DFT results

| compound | space group | functional | result | expt. |
|---|---|---|---|---|
| orthorhombic chromium molybdenum silicide (CrMo2Si) | Ama2 | r2SCAN | mass density 8.338 g/cm^3; mean nearest-neighbour distance 2.426 Å; unit cell dimension a 4.826 Å; b 6.699 Å; cell length c 6.701 Å; average bond length from Mo to its 14 closest atoms 2.772 Å | - |
| Y2Si3 | Fdd2 | r2SCAN | mass density 4.485 g/cm^3; mean nearest-neighbour distance 2.688 Å; unit cell dimension a 9.504 Å; b 14.56 Å; cell length c 5.608 Å; average distance from the Y site to its 9 nearest neighbors 3.037 Å | - |
| tetragonal ordered Ti0.5Zr0.5Cu | P4mm | r2SCAN | mass density 7.034 g/cm^3; mean nearest-neighbour distance 2.640 Å; unit cell dimension a 3.195 Å; cell length c 6.157 Å; average distance from the Ti site to its 5 nearest neighbors 2.642 Å | - |
| rhombohedral CuCN | R3m | HSE06+D3 | mass density 2.688 g/cm^3; mean nearest-neighbour distance 1.384 Å; unit cell dimension a 6.304 Å; cell length c 4.823 Å; average distance from the Cu site to its 2 nearest neighbors 1.831 Å | a = 5.912, c = 4.849 Å (powder, 10 K, neutron diffraction); CuCN (monoclinic): density = 2.9 g/cm³ |
| monoclinic PtCaAs2O8 | C2/m | r2SCAN | mass density 5.473 g/cm^3; unit cell dimension a 8.006 Å; b 5.459 Å; cell length c 7.126 Å; angle between the a and c axes of the conventional cell 91.73 deg; average distance from the Ca site to its 6 nearest neighbors 2.413 Å | - |
| hexagonal LaSF | P63/mmc | r2SCAN | mass density 5.373 g/cm^3; mean nearest-neighbour distance 2.638 Å; unit cell dimension a 4.170 Å; cell length c 7.797 Å; shortest La–X distance (X any atom) 2.407 Å | LaSF (tetragonal PbFCl type, P4/nmm): density = 5.581 g/cm³ (X-ray density) |
| Zn4TeS3 | Pm | r²SCAN+rVV10 | mass density 4.571 g/cm^3; mean nearest-neighbour distance 2.358 Å; unit cell dimension a 6.532 Å; b 3.952 Å; cell length c 6.839 Å; angle between the a and c axes of the conventional cell 92.72 deg | - |
| orthorhombic ordered AlP0.5As0.5 | Pmc21 | r2SCAN | mass density 3.060 g/cm^3; mean nearest-neighbour distance 2.393 Å; unit cell dimension a 3.935 Å; b 6.815 Å; cell length c 6.468 Å; average distance from the As site to its 4 nearest neighbors 2.449 Å | - |